- L12 CrPt3 (Pm-3m): r²SCAN+SOC net magnetic moment μ 0.76 Bohr magnetons per atom [measured: saturation moment per atom = 0.63 μB (spontaneous magnetization)]
- Cs2BaPtO4 (I-4m2): HSE06 (remark: doubtful) calculated min. direct gap 0.693 eV
- SrAgSCl (P4/nmm), +1.2% uniaxial strain along [001]: PBEsol calculated VBM–CBM gap 1.20 eV
- Ag2ZnCl4 (I-42m): LDA (remark: doubtful: it relaxed to a cell whose proportions differ from the given one's by over 8%) calculated VBM–CBM gap 1.89 eV
- Ag2H6As2IBr (Pm): r²SCAN+D4 electron effective mass 0.34 m_0
- VMoSe3Te (P3m1): HSE06 calculated VBM–CBM gap 0.00 eV
- In3GaP3Sb (Cm): PBEsol (remark: without LO-TO splitting) top zone-centre optical mode 339 cm⁻¹
- Mg2Sc2Zr (I4/mmm): AM05 average DOS within approximately ±0.2 eV of the Fermi level 0.937 states/eV per atom
- VPdGeSi (Pmn21), on the lattice of HfPdGeSi: r²SCAN+D3(BJ)-ATM net magnetic moment μ 0.51 Bohr magnetons per atom
- TiVGe4 (F222): PET-OMAD-S (machine-learned potential) bulk modulus B 127 GPa
- W4Se5Te3 (P3m1), ε_[1-100] = +3%, uniaxial: rVV10 volume 23.6 Å³ per atom
- Mg3Cd2O5 (I4/mmm): HSE06 calculated min. direct gap 2.975 eV
- Mg4ZnSe5 (R3m): PBEsol volume 25.4 Å³ per atom
- Zr4Nb4Al3Ga (Amm2): HSE12s calculated VBM–CBM gap 0.00 eV
- W5Al (Cmmm): PBEsol volume 15.5 Å³ per atom
- CaCu2Se2 (P-3m1): PBEsol electron effective mass 0.10 m_0
- PdAl2 (Fm-3m): r2SCAN (remark: without LO-TO splitting) top zone-centre optical mode 282 cm⁻¹
- Hf2Au3Rh (P4mm): r2SCAN average DOS within approximately ±0.2 eV of the Fermi level 0.423 states/eV per atom, directionally averaged bare plasma frequency 3.381 eV, intraband plasma frequency ωp (E ∥ ab) 3.900 eV, intraband plasma energy for polarisation parallel to the c axis 1.966 eV, direction-averaged resistivity scaling figure of merit (ρ0λ) 19.76 10⁻¹⁶ Ω m², ab-plane ρ × λ 15.23 10⁻¹⁶ Ω m²
- LaHgAsO (P4/nmm): r2SCAN lowest optical phonon frequency at Γ (imaginary shown as negative) 27.72 cm⁻¹
- NaLaHf2O6 (R3): PBEsol (remark: doubtful) c 14.07 angstrom
- Hf3Se4Te2 (P-3m1): r²SCAN+rVV10 (remark: without LO-TO splitting) top zone-centre optical mode 221 cm⁻¹
- La2TiNbGe2 (P-4m2), (001)-plane biaxial strain: +1%: PBEsol+DMFT calculated VBM–CBM gap 0.00 eV
- Ba3V2O8 (R-3m), ε_[1-100] = +1.5%, uniaxial: r²SCAN+D3(BJ)-ATM+SOC strain energy 0.898 meV/atom, uniaxial stress σ (positive in tension) 1.213 GPa
- 10H-SiC (P3m1), at 16 GPa: HSE06 volume 9.7 Å³ per atom [measured: SiC (P3m1) at ambient pressure: volume = 10.34 Å³/atom (diffraction)]
- CdZnSSe (R3m): PBEsol formation energy from the elements -0.65 eV atom⁻¹
- Zr6Si2Al (P-62m), lattice fixed to that of Zr6Ga2Al: LDA calculated VBM–CBM gap 0.00 eV
- GaAl7N8 (Cmmm), (001)-plane biaxial strain: +1%: PBEsol lowest optical phonon frequency at Γ (imaginary shown as negative) 170.8 cm⁻¹, Tr(κL)/3 at 300 K 26.42 W/(m K), average lattice thermal conductivity of the isotopically pure crystal at 300 K 26.52 W/(m K)
- GeSi7 (Cm): HSE06 calculated min. direct gap 1.430 eV
- TiCu3Al4 (P4/mmm): PBEsol volume 13.7 Å³ per atom
- SrTaIr2Al (I-4m2): PET-MAD-S 1.6 (machine-learned potential) bulk modulus B 124 GPa
- Cu3VS3Te (R3m): r2SCAN calculated min. direct gap 1.360 eV
- Mn4Pd3Ni (P4/mmm): MACE-MPA-0 (machine-learned potential) lowest optical phonon frequency at Γ (imaginary shown as negative) 77.37 cm⁻¹